Simulation summary

| Crystal | Symmetry | Method | Aggregate shear modulus [GPa] | Orientation-averaged Young's modulus [GPa] | Isotropic Poisson's ratio | C11 [GPa] | C12 [GPa] | C13 [GPa] | experiment |
|---|---|---|---|---|---|---|---|---|---|
| LaRu4P12 | Im-3 | AM05 | 106 | 266 | 0.256 | 319 | 112 | 112 | - |
| cattierite (CoS2) | - | revPBE+D3 | 91.3 | 221 | 0.213 | 264 | 61.2 | 61.2 | - |
| wurtzite ZnS | - | rev-vdW-DF2 | 32.4 | 84.5 | 0.305 | 118 | 55.3 | 40.6 | shear modulus = 33.3 GPa (single crystal), Young's modulus = 87.3 GPa (single crystal), Poisson's ratio = 0.31 (single crystal), C11 = 131.2 GPa, C12 = 66.3 GPa, C13 = 50.9 GPa |
| rock salt LaTe | Fm-3m | r2SCAN+rVV10 | 24.0 | 63.7 | 0.326 | 155 | 13.8 | 13.8 | - |
| eta-TiNi3 | - | BEEF-vdW | 94.6 | 242 | 0.281 | 322 | 125 | 103 | - |
| 3C-SiC | F-43m | r2SCAN+D3 | 205 | 475 | 0.158 | 418 | 138 | 138 | shear modulus = 192 GPa (zinc blende (3C, beta), quoted earlier experiment), Young's modulus = 460 GPa (β, single crystal, nanoindentation), Poisson's ratio = 0.19 (β), C11 = 390 GPa (cubic), C12 = 142 GPa (cubic) |
| dhcp La | P63/mmc | DFT (r2SCAN) | 12.1 | 30.9 | 0.274 | 40.0 | 18.1 | 10.8 | shear modulus = 15 GPa (α, hexagonal), Young's modulus = 36.6 GPa (4-layer polytype, CRC handbook value), Poisson's ratio = 0.28 (polycrystal, 295 K) |
| monoclinic Ga2O3 | - | revTPSS | 68.8 | 181 | 0.317 | 208 | 111 | 134 | shear modulus = 79.9 GPa (single crystal, resonant ultrasound spectroscopy), Young's modulus = 209.3 GPa (single crystal, resonant ultrasound spectroscopy), Poisson's ratio = 0.295 (β, single crystal) |
| η′-Cu6Sn5 | - | vdW-DF2 | 18.2 | 48.8 | 0.338 | 79.5 | 38.6 | 34.9 | shear modulus = 35.9 GPa (ultrasonic pulse-echo), Young's modulus = 85.56 GPa (293 K, static compression test), Poisson's ratio = 0.31 (ultrasonic pulse-echo) |
| zinc-blende InAs | F-43m | PBE+D3 | 25.5 | 66.2 | 0.295 | 75.5 | 43.0 | 43.0 | shear modulus = 29.5 GPa (isotropic average of measured elastic constants), Young's modulus = 74 GPa, Poisson's ratio = 0.28 (polycrystal), C11 = 83.4 GPa (cubic, single crystal, 298 K), C12 = 45.3 GPa (cubic, 298 K) |
| chalcopyrite CuGaSe2 | - | OFR2 | 31.1 | 81.6 | 0.311 | 98.1 | 58.7 | 59.2 | - |
| alpha-B6O | - | DFT (r2SCAN) | 220 | 504 | 0.146 | 617 | 127 | 48.1 | shear modulus = 204 GPa (isotropic average), Young's modulus = 459 GPa (ceramic, 298 K, with <1% B2O3, extrapolated to zero porosity) |